ScCr2Pd9 (P4/mmm), neutral Cr-on-Pd antisite (site 3 of 4), 48-atom cell; DFT (PBEsol) (remark: not the ground state); density of states within about 0.4 eV of the Fermi energy 0.987 states/eV per atom; spin polarization near E_F 49.09 %; net spin magnetic moment per cell 25.06 μB; largest atomic spin magnetic moment 2.874 μB
intermetallic Ru2Ni3CuAl6 (P4mm), Cu(Al)^× (site 1 of 6), supercell of 48 atoms; HSE06 hybrid DFT; density of states within about 0.4 eV of the Fermi energy 0.307 states/eV per atom
CaAg4Al8Si (P4mm), neutral Si-on-Ag antisite (site 2 of 4), 28-atom cell; LAK; density of states within about 0.4 eV of the Fermi energy 0.266 states/eV per atom
Ag6Cu (R-3), neutral Ne interstitial, 28-atom cell; MGGAC; density of states within about 0.4 eV of the Fermi energy 0.253 states/eV per atom
intermetallic Au2CuZn4 (R-3m), Cu(Zn)^× (13-fold site), supercell of 28 atoms; OFR2 (remark: doubtful); density of states within about 0.4 eV of the Fermi energy 0.249 states/eV per atom
Sc4AlSeS2 (P2/m); HISS; density of states within about 0.4 eV of the Fermi energy 0.296 states/eV per atom
Zr4InN3 (P63/mmc), C substituting for N (site 2 of 2), 1 in 18; TM; density of states within about 0.4 eV of the Fermi energy 0.276 states/eV per atom
La6BiAs3Te2 (P-1), neutral As vacancy (site 1 of 2), 36-atom cell; HSE06 hybrid DFT; density of states within about 0.4 eV of the Fermi energy 0.350 states/eV per atom
L10 NiFe (P4/mmm); DFT (PBEsol); density of states within about 0.4 eV of the Fermi energy 0.821 states/eV per atom; spin polarization near E_F -26.44 %; largest atomic spin magnetic moment 2.561 μB; vs lab value: NiFe (alloy, Fm-3m): ordered moment 2.6 μB (for Fe, neutron diffuse scattering)
intermetallic Sc2MoCr (P4mm); BEEF-vdW; density of states within about 0.4 eV of the Fermi energy 1.044 states/eV per atom
Ag4Al3 (I4mm); DFT (PBEsol); density of states within about 0.4 eV of the Fermi energy 0.334 states/eV per atom
Fe3Al (Fm-3m), Pb substituting for Al, 25% Pb; DFT (PBEsol); density of states within about 0.4 eV of the Fermi energy 0.927 states/eV per atom; spin polarization near E_F -29.79 %; net spin magnetic moment per cell 23.76 μB; largest atomic spin magnetic moment 2.532 μB
YIrAl4Si2 (P4/mmm), Pd substituting for Ir, 1 in 4; MS-PBEl; density of states within about 0.4 eV of the Fermi energy 0.307 states/eV per atom
cobalt zirconium silicide Co2Zr3Si4 (C2/m), Sc(Zr) (13-fold site), 1 out of 9; r2SCAN+SOC; density of states within about 0.4 eV of the Fermi energy 0.549 states/eV per atom
SnSbTe3 (P2_1/m), Si(Sb), 1 out of 8; r2SCAN meta-GGA; density of states within about 0.4 eV of the Fermi energy 0.398 states/eV per atom
MgLaCuGa2 (I-4m2); r2SCAN-L; density of states within about 0.4 eV of the Fermi energy 0.495 states/eV per atom
intermetallic Mo6PtGa (Pm-3), Va(Pt)^×, supercell of 32 atoms; HSE06 hybrid DFT; density of states within about 0.4 eV of the Fermi energy 0.559 states/eV per atom
L12 trinickel aluminide; HLE17; density of states within about 0.4 eV of the Fermi energy 0.790 states/eV per atom; spin polarization near E_F -35.73 %; largest atomic spin magnetic moment 0.183 μB; vs lab value: ordered moment 0.075 μB (cubic Cu3Au type (L1_2), for Ni, magnetisation)
Ta2Mo2Se5Te3 (P3m1), I(Te) (site 1 of 3), 1 out of 9; rVV10; density of states within about 0.4 eV of the Fermi energy 0.398 states/eV per atom; largest atomic spin magnetic moment 0.000 μB
vanadium molybdenum tantalum sulfide VMo2TaS8 (P-6m2), S(i)^×, supercell of 36 atoms; BEEF-vdW (remark: doubtful: the cells may differ in a second way, such as a distortion that only some of them made, so their differences needn't come from the stated change); density of states within about 0.4 eV of the Fermi energy 0.322 states/eV per atom; spin polarization near E_F -18.35 %; net spin magnetic moment per cell 2.389 μB; largest atomic spin magnetic moment 0.779 μB
LaPdGaN (P4/nmm), neutral Ga vacancy, 32-atom cell; r2SCAN meta-GGA; density of states within about 0.4 eV of the Fermi energy 0.302 states/eV per atom
V (Im-3m); DFT-LDA; density of states within about 0.4 eV of the Fermi energy 1.586 states/eV per atom
intermetallic Sr2Au4AgZn3 (P-4m2), Va(Zn)^× (4-fold site), supercell of 30 atoms; DFT (PBEsol); density of states within about 0.4 eV of the Fermi energy 0.383 states/eV per atom
CuPtF6 (R-3), Bi substituting for Pt, 1 in 4; r2SCAN+D3(BJ)-ATM; density of states within about 0.4 eV of the Fermi energy 0.240 states/eV per atom; spin polarization near E_F -84.47 %; net spin magnetic moment per cell 5 μB; largest atomic spin magnetic moment 0.889 μB
titanium molybdenum ruthenium nitride Ti3Mo4RuN8 (Cm), Va(Mo)^× (site 3 of 4), supercell of 32 atoms; AM05; density of states within about 0.4 eV of the Fermi energy 0.374 states/eV per atom
Ti4AuC2As (P-6m2), Ag(Au), 1 out of 4; r2SCAN meta-GGA; density of states within about 0.4 eV of the Fermi energy 0.612 states/eV per atom
intermetallic Ni2Cu2In3 (Fmm2); r2SCAN+rVV10; density of states within about 0.4 eV of the Fermi energy 0.383 states/eV per atom
Ba2Rh3PdSb4 (C222); DFT (PBEsol); density of states within about 0.4 eV of the Fermi energy 0.635 states/eV per atom
CoPtGe4 (R-3m), Ni substituting for Pt, 1 in 4; r2SCAN-L; density of states within about 0.4 eV of the Fermi energy 0.335 states/eV per atom
Ta2Mo2SSe6I (Cm), distant pair; rVV10 (remark: doubtful: the average over energy may be far from the value at the Fermi level itself, and can even change the other way); density of states within about 0.4 eV of the Fermi energy 0.398 states/eV per atom
Ba2Au4AgGa3 (P-4m2), Li substituting for Ga (4-fold site), 1 in 12; HSE06 hybrid DFT; density of states within about 0.4 eV of the Fermi energy 0.425 states/eV per atom
Ruddlesden–Popper Sr2LaMn2O7, Va(O)^× (site 1 of 3), supercell of 48 atoms; r2SCAN+rVV10; density of states within about 0.4 eV of the Fermi energy 0.103 states/eV per atom; spin polarization near E_F 99.59 %; net spin magnetic moment per cell 30 μB; largest atomic spin magnetic moment 3.343 μB